r2SCAN run on ordered MgSe0.25Te0.75 (I-42m) finished: average volume per atom = 32 Å³/atom
r2SCAN run on Al2InP3 (P6_322), (10-10) plane strained biaxially by -1.2% (remark: without LO-TO splitting) finished: highest optical phonon frequency at Γ = 366 cm^-1
evGW0@PBEsol run on delafossite CuGaO2 (R-3m), +1% biaxial strain in the (10-10) plane finished: calculated band-gap energy = 2.2 eV [experiment: unstrained CuGaO2 (R-3m): band gap = 2.55 eV (powder, optical absorption)]
LDA run on Mg2AsP7 (P1) finished: calculated minimum direct band gap = 0.387 eV
r2SCAN run on γ-sodium metaaluminate finished: lowest zone-center optical phonon frequency (negative if imaginary) = 60.34 cm^-1, lattice thermal conductivity (κxx + κyy + κzz)/3 at 300 K = 5.075 W/(m·K), κL perpendicular to c at 300 K = 4.391 W/(m·K), κL,c(300 K) = 6.443 W/(m·K), lattice thermal conductivity (κxx + κyy + κzz)/3 at 300 K with one isotope per element = 5.076 W/(m·K)
HSE06 run on LiBa2TiO6 (Fm-3m) finished: calculated band-gap energy = 0.0 eV
PBEsol run on CaInGaTe2S2 (P1) finished: calculated band-gap energy = 1.7 eV
PBEsol run on Tl2HfBr2I4 (C2/m) finished: average volume per atom = 36 Å³/atom
MACE-MPA-0 (machine-learned potential) run on ordered Ba0.25Ca0.75Se (P6_3/mmc) finished: average volume per atom = 29 Å³/atom
r2SCAN run on La5Ag (P4/mmm), +2% biaxial strain in the (110) plane finished: calculated band-gap energy = 0.0 eV
PBEsol run on LaRu2SiAs (I4mm) finished: c33 = 185.0 GPa, c44 = 84.65 GPa, direction-averaged Drude plasma frequency = 4.053 eV, free-carrier plasma energy in the ab plane = 3.197 eV, c-axis unscreened plasma energy = 5.371 eV, orientation-averaged ρλ product = 15.58 10⁻¹⁶ Ω m²
mBEEF run on ordered Mg0.4Hg0.6O (I4/mmm) (remark: doubtful: it includes the strain energy of another functional's geometry) finished: enthalpy of formation = -1.1 eV atom⁻¹